First-principles data

| formula | space group | system | functional | result | expt. |
|---|---|---|---|---|---|
| tantalum(IV) selenide | P6_3/mmc | - | PBE+D3(BJ) | electronic DOS in a window of about ±0.2 eV centered on the Fermi energy 0.775 states/eV per atom | - |
| PdNiGeSi | P4mm | - | DFT (PBEsol) | electronic DOS in a window of about ±0.2 eV centered on the Fermi energy 0.299 states/eV per atom; shear modulus (VRH average) 43.76 GPa; E_Hill 120.4 GPa; C11 171.5 GPa; C12 161.5 GPa; C13 127.1 GPa | - |
| HfTiN2 | P-6m2 | -3% biaxial strain in (11-20), no Poisson relaxation | DFT (PBEsol) | electronic DOS in a window of about ±0.2 eV centered on the Fermi energy 0.228 states/eV per atom; strain-induced change in total energy 45.34 meV per atom; mean in-plane stress (negative in compression) -24.64 GPa | - |
| HfPtS4 | P2/m | under biaxial strain of -1.2% in the (100) plane | DFT (PBE) | calculated energy band gap 0.7 eV | - |
| In2GaAlO6 | Cm | - | DFT (PBEsol) | average electron effective mass 0.22 mₑ | - |
| InVTe4 | P-6m2 | - | PBE+D3(BJ) | density 7.000 g/cm^3; average nearest-neighbor distance ⟨d_NN⟩ 2.845 Å; lattice parameter a 3.824 Å; unit-cell parameter c 12.66 Å; avg. NN distance at the In site (6 neighbors) 2.952 Å | - |
| fcc iridium | - | at 5 GPa | MEAM (force field) | volume 14 Å3/atom | Ir (Fm-3m) at ambient pressure: volume = 14.15 Å³/atom (diffraction) |
| CrWMo2O12 | Imm2 | - | DFT (PBEsol) | volume 14 Å3/atom | - |